Simulation summary

With r2SCAN meta-GGA, we obtain for BaCu2S2 (I4/mmm) a V/N of 19.1 A^3/atom. Experiment gives BaCu2S2 (Pnma) a volume of 19.51 Å³/atom (diffraction).
Calculations on AgF5Sn (C2/c) with r2SCAN meta-GGA yield a V/N of 16.5 A^3/atom.
Calculations on FO4RhS (P-1) with r2SCAN meta-GGA yield a V/N of 11.7 A^3/atom.
Calculations on CrF4Sr (I4/mcm) with r2SCAN+U yield a V/N of 14.7 A^3/atom. Experiment gives it a volume of 14.64 Å³/atom (diffraction).
With r2SCAN+rVV10, we obtain for CsCuLa2Se4 (Cmcm) a V/N of 29.9 A^3/atom. In experiments on CsCuLa2Se4 (Cmcm), the volume is 29.83 Å³/atom (diffraction).
With r2SCAN meta-GGA, we obtain for RuIr3O8 (Immm) a V/N of 10.6 A^3/atom.
Calculations on NSm (Fm-3m) with r2SCAN meta-GGA yield a V/N of 16.1 A^3/atom. Experiment gives it a volume of 15.89 Å³/atom (diffraction).
With r2SCAN meta-GGA, we obtain for PSeTh (P4/nmm) a V/N of 23.5 A^3/atom.
Calculations on CrKO2 (R-3m) with r2SCAN+U yield a V/N of 12.0 A^3/atom. In experiments on it, the volume is 11.97 Å³/atom (diffraction).
Calculations on BaH2 (Pnma) with r2SCAN meta-GGA yield a V/N of 18.5 A^3/atom. Experiment gives it a volume of 18.54 Å³/atom (diffraction).
Calculations on As2S5 (Fdd2) with r2SCAN+rVV10 yield a V/N of 27.5 A^3/atom.
With r2SCAN+rVV10, we obtain for NbS2 (R-3m) a V/N of 20.0 A^3/atom.
With r2SCAN meta-GGA, we obtain for Ba2O6SnTi (Fm-3m) a V/N of 13.4 A^3/atom.
With r2SCAN meta-GGA, we obtain for LaSF (P4/nmm) a V/N of 19.1 A^3/atom. Experiment gives it a volume of 19.09 Å³/atom (diffraction).
With r2SCAN meta-GGA, we obtain for Rb3Sn2(SO4)2Cl3 (C2/m) a V/N of 21.4 A^3/atom.
Calculations on YTa7O19 (P-6c2) with r2SCAN meta-GGA yield a V/N of 12.3 A^3/atom.